Computed values

[r2SCAN meta-GGA] FeCaLiF6 (P1, triclinic): maximum magnetic moment on an individual atom = 3.96 μ_B, net magnetization = 0.00 T, ferromagnetic stabilization energy relative to the lowest competing magnetic order = -1 meV per magnetic atom
[r2SCAN+rVV10] MnSnF8 (Cmmm): maximum magnetic moment on an individual atom = 2.31 μ_B, net magnetization = 0.00 T, ferromagnetic stabilization energy relative to the lowest competing magnetic order = -1 meV per magnetic atom
[r2SCAN meta-GGA] V4LiO5 (Immm, orthorhombic): maximum magnetic moment on an individual atom = 1.88 μ_B, net magnetization = 0.00 T, absolute value of the spin polarization at E_F = 0.0 %, ferromagnetic stabilization energy relative to the lowest competing magnetic order = -320.2 meV per magnetic atom
[r2SCAN+U] MnRb2Cl5 (Cmc21, orthorhombic): maximum magnetic moment on an individual atom = 3.78 μ_B, net magnetization = 0.19 T, ferromagnetic stabilization energy relative to the lowest competing magnetic order = 1 meV per magnetic atom
[r2SCAN meta-GGA] VOCl2 (Imm2, orthorhombic): maximum magnetic moment on an individual atom = 0.69 μ_B, net magnetization = 0.00 T, ferromagnetic stabilization energy relative to the lowest competing magnetic order = -9 meV per magnetic atom
[r2SCAN meta-GGA] GaMnFe2 (Cmcm, orthorhombic): maximum magnetic moment on an individual atom = 3.23 μ_B, net magnetization = 1.89 T, absolute value of the spin polarization at E_F = 49 %, ferromagnetic stabilization energy relative to the lowest competing magnetic order = 33 meV per magnetic atom
[r2SCAN meta-GGA] CoFe4MnSi2 (R3m, rhombohedral): maximum magnetic moment on an individual atom = 2.86 μ_B, net magnetization = 1.58 T, absolute value of the spin polarization at E_F = 5 %, ferromagnetic stabilization energy relative to the lowest competing magnetic order = 17 meV per magnetic atom
[r2SCAN+U] FeOF (Pbca, orthorhombic): maximum magnetic moment on an individual atom = 3.86 μ_B, net magnetization = 0.00 T, ferromagnetic stabilization energy relative to the lowest competing magnetic order = -235 meV per magnetic atom; vs measured: FeOF (tetragonal, P42/mnm): ordered moment = 4.8 μB (for Fe, neutron diffraction)
[r2SCAN+rVV10] Pt2PdMn (P4/mmm, tetragonal): maximum magnetic moment on an individual atom = 4.06 μ_B, net magnetization = 0.94 T, absolute value of the spin polarization at E_F = 4 %, ferromagnetic stabilization energy relative to the lowest competing magnetic order = 27 meV per magnetic atom
[r2SCAN meta-GGA] K2NiO3 (C2/c): maximum magnetic moment on an individual atom = 1.10 μ_B, net magnetization = 0.00 T, ferromagnetic stabilization energy relative to the lowest competing magnetic order = -27 meV per magnetic atom
[r2SCAN meta-GGA] MnTl4S3 (P3m1, trigonal): maximum magnetic moment on an individual atom = 4.04 μ_B, net magnetization = 0.00 T, ferromagnetic stabilization energy relative to the lowest competing magnetic order = -72 meV per magnetic atom
[r2SCAN+U] Mn3ScAl4O12 (Im-3): maximum magnetic moment on an individual atom = 3.36 μ_B, net magnetization = 0.00 T, ferromagnetic stabilization energy relative to the lowest competing magnetic order = -8 meV per magnetic atom
[r2SCAN meta-GGA] CoCs5Cl4F4 (Pm, monoclinic): maximum magnetic moment on an individual atom = 2.97 μ_B, net magnetization = 0.00 T, ferromagnetic stabilization energy relative to the lowest competing magnetic order = -63 meV per magnetic atom
[r2SCAN meta-GGA] VFeCoO4 (Imma, orthorhombic): maximum magnetic moment on an individual atom = 3.51 μ_B, net magnetization = 0.00 T
[r2SCAN meta-GGA] GaCo3 (Pm-3m, cubic): maximum magnetic moment on an individual atom = 1.80 μ_B, net magnetization = 1.26 T, absolute value of the spin polarization at E_F = 67 %
[r2SCAN+U] VB3O6 (P-1, triclinic): maximum magnetic moment on an individual atom = 1.49 μ_B, net magnetization = 0.00 T, ferromagnetic stabilization energy relative to the lowest competing magnetic order = -101.6 meV per magnetic atom
[GGA-PBE] Mg2EuCs2Te4 (Ibam, orthorhombic): maximum magnetic moment on an individual atom = 6.88 μ_B, net magnetization = 0.21 T, ferromagnetic stabilization energy relative to the lowest competing magnetic order = 0.0 meV per magnetic atom
[r2SCAN meta-GGA] ZrFe5 (F-43m): maximum magnetic moment on an individual atom = 3.13 μ_B, net magnetization = 1.68 T, absolute value of the spin polarization at E_F = 34 %, ferromagnetic stabilization energy relative to the lowest competing magnetic order = 182 meV per magnetic atom
[r2SCAN+U] SrFeF4 (I4/mcm): maximum magnetic moment on an individual atom = 3.45 μ_B, net magnetization = 0.00 T, ferromagnetic stabilization energy relative to the lowest competing magnetic order = 0.0 meV per magnetic atom
[r2SCAN meta-GGA] GdCuSn (P63mc): maximum magnetic moment on an individual atom = 7.11 μ_B, net magnetization = 0.00 T, absolute value of the spin polarization at E_F = 0.0 %, ferromagnetic stabilization energy relative to the lowest competing magnetic order = -12 meV per magnetic atom; vs measured: ordered moment = 6 μB (polycrystal, for Gd, 4 K, neutron powder diffraction)
[r2SCAN meta-GGA] Bi2MnCa (P4/nmm, tetragonal): maximum magnetic moment on an individual atom = 4.26 μ_B, net magnetization = 0.00 T, absolute value of the spin polarization at E_F = 0.0 %, ferromagnetic stabilization energy relative to the lowest competing magnetic order = -260.2 meV per magnetic atom; vs measured: ordered moment = 3.73 μB (for Mn, 10 K, neutron powder diffraction)
[r2SCAN+U] UNa2F6 (P-1, triclinic) (remark: the magnetic order is undecided): maximum magnetic moment on an individual atom = 1.69 μ_B, net magnetization = 0.20 T, ferromagnetic stabilization energy relative to the lowest competing magnetic order = 0.0 meV per magnetic atom
[r2SCAN meta-GGA] CuNi3Mn4P4 (P-43m, cubic): maximum magnetic moment on an individual atom = 3.75 μ_B, net magnetization = 1.19 T, absolute value of the spin polarization at E_F = 100 %, ferromagnetic stabilization energy relative to the lowest competing magnetic order = 121 meV per magnetic atom
[r2SCAN meta-GGA] AlNi16Co6Lu6 (Fm-3m, cubic): maximum magnetic moment on an individual atom = 1.82 μ_B, net magnetization = 0.39 T, absolute value of the spin polarization at E_F = 36 %, ferromagnetic stabilization energy relative to the lowest competing magnetic order = 32 meV per magnetic atom